formula & space group & case & experimental value & method & result \\
\hline
NaKS & P4/nmm & - & - & the Bethe-Salpeter equation (on r2SCAN's bands) & BSE binding energy of the lowest singlet exciton 0.456 eV; first bright exciton energy above S_1 0.000 meV; total oscillator strength of the lowest bright exciton 2.32 per nm³; oscillator strength of the first bright exciton along its strongest polarization direction 3.5 per nm³; energy of the lowest singlet exciton relative to the lowest triplet 70.9 meV \\
SnLiP & P4/nmm & - & - & DFT-r2SCAN & theoretical E_g 0.00 eV \\
Ba2BiTaO6 & R-3 & Ba on Bi's site & - & r2SCAN, against HSE06's band edges & donor ionization energy ΔE_D from the conduction band edge 3.60 eV \\
CdLiO & R-3m & - & - & a calculation of effective masses (r2SCAN on HSE06's structure, without spin-orbit coupling) & absolute VBM offset between spin channels 0.00 eV; r2SCAN mean effective mass m* of the heavier carrier type 0.46 m0 \\
IrInSe & Pmn2_1 & - & - & PBE, of the electrons alone & index of refraction (n) 5.177; double refraction 0.976 \\
AlB2-type MnB2 & P6/mmm & - & ordered moment 2.6 μB (for Mn, 77 K), saturation moment per atom 0.0833 μB (AlB2 type, bulk magnetic measurements) & DFT-r2SCAN & maximum local magnetic moment 2.90 Bohr magnetons; J_s 0.00 T; unsigned degree of spin polarisation at E_F 0.0 %; FM stabilisation energy against the most favourable competing order -212 meV per magnetic atom \\
KSbS2 & P2_1/c & start: r²SCAN & KSbS2 (C2/c): band gap 1.67 eV (polycrystal, 300 K, database entry flagged as not calculated) & G0W0 from r2SCAN & min. E_g^dir (G0W0, r2SCAN start) 2.97 eV; direct QP gap minus fundamental QP gap (G_0W_0 from r2SCAN) 0.00 eV \\
NaOH·2H2O & Cm & - & - & r2SCAN+rVV10 & D_calc 1.79 g cm⁻³; decomposition energy (negative if stable) 11 meV per atom; atomization energy per atom 3.59 eV per atom \\
Sn2P2S6 & R-3 & - & - & r2SCAN+rVV10 with independent particles and r2SCAN+rVV10's gap & ε_∞ (IPA) 8.62; polarization anisotropy of the absorption onset 0.10 eV \\
MnK2Te2 & Ibam & - & - & r2SCAN+rVV10 & m*_DOS,e 5.05 m0; m*_e along the lightest axis 3.72 m0; largest principal value of the conduction-band effective mass tensor 8.88 m0; splitting between the lowest and next conduction bands at the conduction band minimum 0.10 eV; hole density-of-states effective mass 6.95 m0; minimum eigenvalue of the hole effective-mass tensor 2.00 m0 \\
Al2ZnSc & P4/mmm & - & - & r2SCAN with the coupling to phonons & electronic heat capacity coefficient γ_el (r2SCAN functional) 3.24 mJ/(mol K²) \\
Ag2F & I4/mmm & - & - & r2SCAN+rVV10 & magnetization M 0.00 Bohr magnetons per atom \\
D019 MoCo3 & P63/mmc & - & - & DFT-r2SCAN & magnetization M 0.00 Bohr magnetons per atom \\
W2LaNaO6 & Fm-3m & - & - & DFT-r2SCAN & magnetization M 0.00 Bohr magnetons per atom \\
Tl4OF2 & C2/m & - & - & DD-r2SCANH with spin-orbit coupling & DD-r2SCANH minimum direct gap minus fundamental gap 0.20 eV \\
MoSnO3F2 & P1 & - & - & an independent-particle absorption spectrum (r2SCAN, shifted to HSE06's gap) & birefringence at 589 nm 0.285; refractive index n (λ = 589 nm) 2.17; theoretical absorption onset relative to the band gap 0.17 eV \\